compound & space group & case & experiment & functional & result \\
\hline
Ti$_{2}$PtNi$_{2}$ & P4/mbm, no. 127 & (100) slab, film thickness 6.7 Å & - & HISS & theoretical band gap 0.00 eV \\
PbHfO$_{3}$ & P2$_{1}$/m, no. 11 & - & PbHfO3 (Pbam): volume = 14.12 Å³/atom (diffraction) & DFT (r2SCAN) & volume 15.0 Å³/atom \\
Mg$_{3}$BN$_{3}$ & P6$_{3}$/m, no. 176 & - & - & mBJ & theoretical widest gap near the Fermi level 3.383 eV; theoretical gap between filled and empty levels 3.383 eV \\
MnCoPtGa & F$\bar{4}$3m, no. 216 & - & - & DFT (PBEsol) & elastic constant C12 182.2 GPa; elastic constant C44 113.5 GPa; largest spin moment on one atom 3.392 μB; Poisson's ratio (Hill average) 0.345; longitudinal speed of sound in a polycrystal 4.981 km/s; transverse speed of sound in a polycrystal 2.422 km/s \\
PtTeCl$_{2}$ & - & sheet & - & HISS & electron affinity 5.28 eV \\
NaMgIrH$_{6}$ & F$\bar{4}$3m, no. 216 & neutral missing H atom, cell size N$_{atoms}$ = 36 & - & DFT (PBEsol) & theoretical widest gap near the Fermi level 1.120 eV; theoretical gap between filled and empty levels 0.000 eV \\
CaRu$_{2}$BSnSi & P4mm, no. 99 & - & - & BEEF-vdW & density of states within about 0.4 eV of the Fermi level 0.319 states/eV per atom \\
W$_{3}$Cr & Fm$\bar{3}$m, no. 225 & Ni incorporated on the Cr sublattice, substituted fraction x = 1/8 & - & SevenNet-l3i5 (machine-learned potential) & substitution energy 0.20 eV \\